Ag2Au3Ga (C2/c) | DFT-r2SCAN | formation energy from the elements -0.10 eV/atom
hexagonal SeZn | DFT-HSE06 | formation energy from the elements -0.87 eV/atom [measured: SeZn (F-43m): formation enthalpy -163.2 kJ/mol (298 K)]
CuGa2LiTe4 (I-4) | DFT-HSE06 | formation energy from the elements -0.58 eV/atom
Cu2Ga2STe3 (C2) | DFT-r2SCAN | formation energy from the elements -0.41 eV/atom
Ca2Cu3Ga6 (R-3c) | DFT-r2SCAN | formation energy from the elements -0.36 eV/atom
GaPr3Si3 (Imm2) | DFT-r2SCAN | formation energy from the elements -0.80 eV/atom
MnSc2S4 (Fd-3m) | DFT-r2SCAN | formation energy from the elements -1.90 eV/atom
CaCu3S3 (R-3) | DFT-r2SCAN | formation energy from the elements -0.86 eV/atom
Ge2MnPt7 (I4/mmm) | DFT-r2SCAN | formation energy from the elements -0.46 eV/atom
CdP2Si chalcopyrite | r²SCAN+rVV10 | formation energy from the elements -0.28 eV/atom [measured: formation enthalpy -108.8 kJ/mol]
B2GaMnO6 (P-1) | r²SCAN+U | formation energy from the elements -2.38 eV/atom
Bi2O6W (Aea2) | r²SCAN+rVV10 | formation energy from the elements -1.90 eV/atom [measured: Bi2O6W (Pca21): formation enthalpy -1441 kJ/mol, or -1.659 eV/atom (oxide-melt solution calorimetry)]